Computed values

| Crystal | Symmetry | System | Functional | Remark | Mean atomic volume [Å^3/atom] | experimental value |
|---|---|---|---|---|---|---|
| ordered AlAs0.25Sb0.75 | Cmmm, no. 65 | pressure: 2 GPa | DFT-PBEsol | - | 20 | - |
| Ti2W2Cu | Cm, no. 8 | ε_[010] = +2%, uniaxial | EAM (force field) | doubtful: it relaxed to a cell whose proportions differ from the given one's by over 8% | 16 | - |
| wurtzite indium phosphide | P63mc, no. 186 | - | AM05 | - | 26 | InP (F-43m): volume 25.03 Å³/atom (diffraction) |
| BiNbO4 (bismuth niobate) | Cmmm, no. 65 | - | SevenNet-0 (machine-learned potential) | - | 15 | BiNbO4 (P-1): volume 13.55 Å³/atom (diffraction) |
| cubic Laves phase SrIr2 | - | - | MACE-MPA-0 (machine-learned potential) | - | 19 | - |
| cubic strontium titanate | - | - | PET-MAD-S 1.6+D3(BJ) (machine-learned potential) | - | 12 | volume 11.91 Å³/atom (diffraction) |
| delafossite copper tantalum nitride | - | ε_biax = +0.8% in the (10-10) plane | DFT-r2SCAN | - | 13 | unstrained CuTaN2 (R-3m): volume 12.38 Å³/atom (293 K, diffraction) |
| ordered Cd0.5Mg0.5S0.5Se0.5 | P3m1, no. 156 | - | PET-OMat-S (machine-learned potential) | - | 26 | - |
| LaYGa2O6 | P4/mmm | - | SevenNet-0 (machine-learned potential) | - | 12 | - |
| TaVCN | R3m, no. 160 | - | DFT-PBE | - | 10 | - |
| TiNbAlC | P-3m1, no. 164 | P-3m1-type order, 17% pairs of dissimilar atoms | PET-MAD-S 1.6 (machine-learned potential) | - | 14 | - |
| hcp Hf | P63/mmc | +2% uniaxial strain along [11-20] | DFT-PBE | - | 23 | unstrained Hf (P63/mmc): volume 22.38 Å³/atom (diffraction) |
| Ag2FeSnS4 | I-42m, no. 121 | - | DFT-PBEsol | - | 22 | volume 22.57 Å³/atom (diffraction) |
| In2PI | P-6m2, no. 187 | pressure: 1 GPa | rev-vdW-DF2 | - | 36 | - |
| ordered ZnS0.6Se0.2Te0.2 | Imm2, no. 44 | - | DFT (LDA) | - | 21 | - |
| GaCl2 (gallium dichloride) | Pnna, no. 52 | ε_biax = -1.5% in the (001) plane | DFT-PBEsol | - | 26 | unstrained GaCl2 (Pnna): volume 27.92 Å³/atom (diffraction) |
| elpasolite Rb2KScF6 | - | - | WC | - | 18 | volume 18.34 Å³/atom (300 K, diffraction) |
| Ba3ZrSn2O9 | P4/mmm, no. 123 | ε_biax = +2.4% in the (001) plane | rigid-ion Morse (force field) | - | 15 | - |
| In2Hf2O7 | C2/m, no. 12 | pressure: 5 GPa | DFT-PBE | - | 15 | - |
| ZnBi2O6 | P42/mnm, no. 136 | - | DFT-r2SCAN | - | 13 | - |
| PbSi2Ge3 | Cm, no. 8 | ε_biax = +1.5% in the (100) plane | DFT-PBEsol | - | 25 | - |
| Si2CGe | P-4m2, no. 115 | ε_biax = +2% in the (001) plane | DFT-PBE | - | 16 | - |
| WO3 (tungsten trioxide) | Pm-3m, no. 221 | ε_biax = -1% in the (001) plane | DFT-PBEsol | - | 13 | unstrained WO3 (P21/c): volume 13.24 Å³/atom (diffraction) |
| ordered PbSe0.2Te0.8 | I4/mmm, no. 139 | - | DFT-PBEsol | - | 32 | - |